{"compound": "InHf2O4N", "space_group": "Cmcm", "method": "DFT-r2SCAN", "net spin moment [μ_B/atom]": 0.00}
{"compound": "(102)-oriented chalcopyrite lithium aluminum telluride surface", "method": "r2SCAN+rVV10", "γ_surf [J/m^2]": 0.51}
{"compound": "monoclinic MnNiBiTlO6", "space_group": "Pc", "method": "r2SCAN+U", "mean atomic volume [Å^3/atom]": 11.3}
{"compound": "cubic Tc2NbGe", "space_group": "Fm-3m", "method": "DFT-r2SCAN", "theoretical density [g/cm³]": 10.03, "formation energy ΔEcp relative to the most competing phases [meV atom⁻¹]": 13, "cohesive energy of the solid [eV/atom]": 6.02, "DOS(EF) [per eV per atom]": 0.59}
{"compound": "(010)-oriented orthorhombic Li2B surface", "space_group": "Cmcm", "method": "r2SCAN+rVV10", "remark": "perhaps lowered by a distortion", "γ_surf [J/m^2]": 0.64}
{"compound": "tetragonal K4O2Br2", "space_group": "I4/mmm", "method": "r2SCAN+rVV10", "calculated Eg [eV]": 1.96}
{"compound": "NbTeI3", "space_group": "P2/c", "system": "(101) surface", "method": "r2SCAN+rVV10", "γ_surf [J/m^2]": 0.22}
{"compound": "LiHgTiNbO6", "space_group": "Pc", "system": "(10-1) surface", "method": "DFT-r2SCAN", "γ_surf [J/m^2]": 0.89}
{"compound": "hexagonal RuWB4", "space_group": "P-6m2", "method": "time-dependent r2SCAN", "position of the main maximum of −Im(1/ε) in TD-DFT [eV]": 26.3}
{"compound": "monoclinic SnZrO4", "space_group": "P2/c", "method": "DFT-HSE06", "calculated min. direct gap [eV]": 5.42, "bandgap calculated with spin–orbit coupling (SOC) [eV]": 5.25}
{"compound": "orthorhombic GaLaN2", "space_group": "Pna2_1", "method": "HISS", "HISS-predicted energy gap [eV]": 3.80, "calculated Eg^dir − Eg (HISS) [eV]": 0.11}
{"compound": "tetragonal VNbO4", "space_group": "I4_1md", "method": "r2SCAN+U+rVV10", "shear modulus [GPa]": 98, "Young's modulus of elasticity [GPa]": 258}
{"compound": "GaSiSe", "space_group": "P-3m1", "method": "r2SCAN+D4", "theoretical density [g/cm³]": 4.22, "formation energy ΔEcp relative to the most competing phases [meV atom⁻¹]": 3}
{"compound": "cubic InRh2Lu", "space_group": "Fm-3m", "system": "spin-orbit: if heavy", "method": "the bands' velocities (r2SCAN, with PBEsol's spin-orbit correction)", "unscreened plasma frequency ωp from the r²SCAN functional [eV]": 3.09}
{"compound": "trigonal germanium dioxide (GeO2)", "space_group": "P-31m", "measured": "GeO2 (P42/mnm): volume = 9.20 Å³/atom (diffraction)", "method": "DFT-HSE06", "mean atomic volume [Å^3/atom]": 9.1}
{"compound": "orthorhombic boron nitride (BN)", "space_group": "Imm2", "measured": "BN (phase not stated): electronic permittivity = 4.5", "method": "DFT-r2SCAN", "electronic part of the relative permittivity at the r²SCAN level": 3.35}
{"compound": "(013)-oriented orthorhombic Pt4Ba3As4 surface", "space_group": "Immm", "method": "DFT-r2SCAN", "γ_surf [J/m^2]": 0.70}
{"compound": "rhombohedral Al3Ga5Zn4O16", "space_group": "R-3m", "method": "DFT-HSE06", "calculated Eg [eV]": 4.88}
{"compound": "monoclinic Si2O3Br2", "space_group": "C2", "method": "DFT-r2SCAN", "formation enthalpy [eV/atom]": -2.23}
{"compound": "rhombohedral PdCa9", "space_group": "R-3", "method": "DFT-r2SCAN", "reflectivity difference ΔR between polarisations at λ = 633 nm [points]": 0, "⟨ε2^inter⟩ (λ = 800–2500 nm)": 23.0, "⟨σ_abs⟩/V over the 700–1350 nm band for a small sphere in H₂O [μm² per μm³]": 4.9, "⟨σ_abs⟩/V over the 400–700 nm band for a small sphere in H₂O [μm² per μm³]": 81.5}
{"compound": "K4Ni3F10", "space_group": "I4/mmm", "method": "r2SCAN+U", "mean atomic volume [Å^3/atom]": 13.8}
{"compound": "orthorhombic ordered ZnSb0.5As0.5", "space_group": "Pca2_1", "system": "temperature: 600, bands: hse06, carriers: holes, doping: 19", "method": "phonons at Γ and the response to a field (r2SCAN)", "static relative permittivity supplied to AMSET": 26.0, "effective polar optical phonon energy [meV]": 18}
{"compound": "(110)-oriented tetragonal Ni2BaP8 surface", "space_group": "I4/mmm", "system": "spin polarization neglected", "method": "DFT-r2SCAN", "remark": "perhaps lowered by a distortion", "γ_surf [J/m^2]": 0.24}
{"compound": "RbBa3Ca12Nb16O48", "space_group": "Pmmm", "method": "r2SCAN, for the best-conducting or the mean polarisation", "lowest plasmon energy for the most conductive or the average polarisation [eV]": 2.07}
{"compound": "B2 CuSc", "space_group": "Pm-3m", "method": "r2SCAN+rVV10, from the optical spectrum", "intraband plasma frequency [eV]": 5.60}
{"compound": "DyMgB4", "space_group": "Cmmm", "method": "DFT-r2SCAN", "electrical resistivity due to phonon scattering at 300 K along the least resistive direction [μΩ-cm]": 5.37, "ratio of the resistivity along the least conductive direction to that along the most conductive": 4.23, "electrical resistivity due to phonon scattering at 77 K, calculated with Ziman's formula and the r2SCAN functional [μΩ-cm]": 0.73, "phonon-limited (1/ρ)(dρ/dT) at T = 300 K from r2SCAN [% per K]": 0.537, "r2SCAN Drude scattering time τ at 300 K [fs]": 23.5, "unscreened plasma frequency ωp from the r²SCAN functional [eV]": 4.48}
{"compound": "KTl3In4S8", "space_group": "R-3m", "system": "temperature: 300", "method": "Boltzmann equation in PET-MAD, on a structure that the potential relaxed and DFT didn't", "four-phonon scattering fraction for heat-carrying phonons at 300 K (BTE, MLIP) [%]": 11.4, "Λ50 at 300 K (phonon BTE, MLIP) [nm]": 3.7, "aa component of the lattice thermal conductivity tensor at 300 K (phonon Boltzmann equation, ML interatomic potential) [W m-1 K-1]": 1.11, "lattice thermal conductivity along the b axis at 300 K from the Boltzmann transport equation with a machine-learning potential [W m-1 K-1]": 1.11, "c-axis lattice thermal conductivity at 300 K from the Boltzmann transport equation with a machine-learned potential [W m-1 K-1]": 0.87}
{"compound": "tetragonal Be2CuBS4", "space_group": "I-42m", "system": "temperature: 300", "method": "DFT-HSE06", "κL,c (300 K, BTE, HSE06) [W m-1 K-1]": 22.31}
{"compound": "ferroelectric lithium niobate", "space_group": "R3c", "method": "DFT-r2SCAN", "piezoelectric d coefficient for hydrostatic loading [pC/N]": 6.7, "minimum principal converse piezoelectric coefficient d with the field along the polar axis [pC/N]": -0.3, "largest shear component of the piezoelectric tensor dij [pC/N]": 85.0, "k²_max (thickness-shear mode) [%]": 51.9}
{"compound": "(104)-oriented tetragonal Be3Ni4Mn surface", "space_group": "P4/mmm", "method": "DFT-r2SCAN", "γ_surf [J/m^2]": 2.43}
{"compound": "monoclinic ZrKRbTe3", "space_group": "C2/m", "method": "r2SCAN+rVV10", "calculated Kane energy parameter of the lowest vertical band-to-band transition [eV]": 0.00}
{"compound": "hexagonal GaCaC3", "space_group": "P6_3/mmc", "method": "DFT-r2SCAN", "electrical resistivity due to phonon scattering at 300 K in the direction of highest conductivity (r²SCAN plus any spin-orbit coupling correction) [μΩ-cm]": 8.28}